First-principles data

- Mn2IrCo2NiGa2 (P-4m2): r2SCAN meta-GGA a-axis length 4.124 Å, lattice parameter c 5.813 Å
- AlB2-type CrB2 (P6/mmm): GGA-PBEsol a-axis length 2.953 Å, lattice parameter c 2.937 Å, theoretical density 5.512 g cm⁻³, average nearest-neighbor distance 1.887 Å, shortest nearest-neighbor distance 1.705 Å [expt.: a = 2.969, c = 3.066 Å (θ, AlB2 type), density 5.15 g/cm³]
- GeSi3 (Pmmn), (001) surface, 16.4-Å-thick slab passivated with hydrogen: HSE12 EA 3.49 eV
- KAgRuCl6 (P312): LAK maximum spin magnetic moment on a single atom 1.323 Bohr magnetons
- SrZn2Sb2O8 (P-3): GGA-PBEsol electron effective mass m* 0.37 m_e
- 2H-VSe2: HLE17 DOS near E_F (about ±0.2 eV) 0.257 states/eV per atom, spin polarization near E_F 94.85 %, maximum spin magnetic moment on a single atom 1.803 Bohr magnetons
- Cs2Ca2PAs (P4mm): r2SCAN meta-GGA a-axis length 5.132 Å, lattice parameter c 8.200 Å
- Hf3PtS4Te4 (P2/m): HSE03 DOS near E_F (about ±0.4 eV) 0.217 states/eV per atom
- USb2O6 (C2/m), neutral O vacancy (next to 1 U), 36-atom cell: rVV10 (remark: doubtful) maximum spin magnetic moment on a single atom 0.998 Bohr magnetons
- B20 CoSi, niobium atom occupying a silicon lattice site, substitution level 1/16: r2SCAN meta-GGA substitutional energy 1.67 eV
- AsP (R-3m), atomically thin sheet, 1 layer thick: HSEsol calculated minimum vertical band gap 2.867 eV [expt.: bulk P0.5As0.5 (alloy, Cmce): band gap 0.26 eV (absorption edge from polarised infrared reflection)]
- ScIrCoSn (F-43m): r2SCAN meta-GGA ΔH_f -0.61 eV per atom
- Cu2MnSiS4 (I-42m), aluminum atom occupying a silicon lattice site, substitution level 1/5: HSE06 hybrid DFT calculated largest energy gap near the Fermi level 2.328 eV, calculated gap between the highest occupied and lowest unoccupied levels 0.000 eV, total spin moment m_s of the cell 24 Bohr magnetons, maximum spin magnetic moment on a single atom 4.460 Bohr magnetons
- Mg2InBi (P4/mmm), arsenic atom occupying a bismuth lattice site, substitution level 1/8: HSE06 hybrid DFT substitutional energy -0.16 eV
- YZrZn4 (F-43m), neutral vacancy on the zirconium sublattice, 24-site supercell: GGA-PBEsol DOS near E_F (about ±0.4 eV) 0.811 states/eV per atom
- Ag7PdAl (Imm2): MGGAC DOS near E_F (about ±0.4 eV) 0.274 states/eV per atom